DFT results

At the HSE03 level, the (110) surface of β-BaZrF6 (9.5 Å film) shows a computed smallest direct gap of 8.283 eV. At the r2SCAN meta-GGA level, the (010) surface of In3Ga2PAs4 (space group Cm) (4.2 Å film) shows a computed smallest direct gap of 2.063 eV. At the DFT-LDA level, the (010) surface of monoclinic Mg2CdZnS4 (magnesium cadmium zinc sulfide) (space group Cm, #8) (8.0 Å film) shows a computed smallest direct gap of 2.525 eV. At the HISS+SOC level, the (11-20) surface of trigonal BaGaSnH (barium gallium tin hydride) (space group P3m1, #156) (9.0 Å film) shows a computed smallest direct gap of 0.918 eV. According to HSE06 hybrid DFT, the (010) surface of monoclinic Cd4HgS4Te (space group Cm, #8) (4.2 Å film) has a computed smallest direct gap of 2.792 eV. According to HSE06 hybrid DFT, the (100) surface of orthorhombic MgCd2S2Se (space group Imm2, #44) (10.4 Å film) has a computed smallest direct gap of 2.862 eV. At the HSE06 hybrid DFT level, the (001) surface of AuInTe2 (space group I-42m) (20.7 Å film) shows a computed smallest direct gap of 2.068 eV. According to DFT (PBEsol), the (11-20) surface of CsRb4I5 (space group R-3m) (5.2 Å film) has a computed smallest direct gap of 3.799 eV. According to mBEEF, hexagonal Li6AsSb (space group P-6m2, #187) has a computed smallest direct gap of 2.346 eV. At the TASK level, the (010) surface of monoclinic Cs2BaI4 (cesium barium iodide) (space group C2/m, #12) (10.1 Å film) shows a computed smallest direct gap of 5.559 eV. According to r2SCAN meta-GGA, the (100) surface of tetragonal CsRbBr2F2 (space group I4mm, #107) (10.4 Å film) has a computed smallest direct gap of 2.295 eV. At the HISS level, a 2D form of monoclinic ZrS3 (zirconium sulfide) (space group P21/m, #11) (2 layers) shows a computed smallest direct gap of 2.401 eV. In experiments on bulk ZrS3 (ZrSe3 type, P21/m), the smallest direct gap is 2.57 eV (single crystal, E perpendicular to b, optical absorption). According to WC, the (110) surface of B-Ta2O5 (9.1 Å film) has a computed smallest direct gap of 3.100 eV. In the lab, bulk Ta2O5 (Amm2) shows a band gap of 4.0 eV (powder, diffuse reflectance). At the HSE06+D3 level, monoclinic SrCaI4 (strontium calcium iodide) (space group P2/m, #10) shows a computed smallest direct gap of 4.722 eV and a hole mass (harmonic mean over directions) of 0.874 m_e. According to WC, the (001) surface of monoclinic WTiO4 (tungsten titanium oxide) (space group P21, #4) (10.1 Å film) has a computed smallest direct gap of 0.369 eV. At the HSE06 hybrid DFT level, orthorhombic PbCd4Te5 (lead cadmium telluride) (space group Imm2, #44) shows a computed smallest direct gap of 2.050 eV.